DFT results

| formula | space group | case | observed | method | remark | result |
|---|---|---|---|---|---|---|
| SiC | No. 156 | - | SiC (24-layer polytype, R3m): volume = 10.37 Å³/atom (diffraction) | GFN1-xTB (tight binding) | - | volume 12 Å³ per atom |
| CuCl2 | - | free-standing 2D crystal, uniaxial strain εyy = +1.5%, y in-plane and ⊥ shortest lattice vector | - | PBE | - | work function 6.5 eV |
| La2FeO4 | No. 139 | - | - | LDA | - | density of states within about 0.2 eV of the Fermi level 0.332 states/eV per atom; spin polarisation near the Fermi level -53.67 %; largest spin moment on one atom 2.391 μB |
| Sn3Ge4Si3 | Cm | - | - | MACE-MPA-0 (machine-learned potential) | - | bulk modulus 60 GPa |
| LaZr3Si4 | Pm | - | - | PBE | - | density of states within about 0.2 eV of the Fermi level 0.460 states/eV per atom |
| Ba4PbSn5O15 | P4/mmm | +4.5% shear strain between [100] and [001] | - | LDA | - | calculated band gap 1.2 eV |
| LiMgAuSn | No. 216 | - | - | revPBE | - | density of states within about 0.2 eV of the Fermi level 0.198 states/eV per atom; mean Fermi velocity 8.299 10⁵ m/s |
| SnHfO4 | No. 65 | - | - | rSCAN | - | calculated band gap 3.1 eV |
| InAlP2 | P3m1 | +2% biaxial strain in the (11-20) plane | Al0.5In0.5P (alloy, F-43m): smallest direct gap = 2.61 eV (film, 6e+17 carriers per cm³, p-type cladding layer in laser structure, photoreflectance) | GW (G0W0@PBE) | - | calculated band gap 1.9 eV |
| InAl2P3 | No. 156 | -3.6% equibiaxial strain in (0001), other strain components zero | - | PBEsol | - | mean distance to the nearest neighbour 2.344 Å; shortest distance from Al to its first shell of neighbours 2.312 Å; longest distance from Al to its first shell of neighbours 2.337 Å |
| InGaPAs | R3m | -1.5% biaxial strain in the (0001) plane | - | GFN1-xTB (tight binding) | without LO-TO splitting | top optical phonon 321 cm⁻¹ |
| Na2HPO4 | No. 4 | -0.5% uniaxial strain parallel to [010] | - | HSE06@PBE | - | calculated band gap 6.8 eV |